Computed values

We ran vdW-DF3-opt2 on MoTe2 [P-6m2, no. 187] and found that its cell volume per atom is 28.2 Å3/atom. Experiment gives MoTe2 (P63/mmc) a volume of 24.96 Å³/atom (diffraction).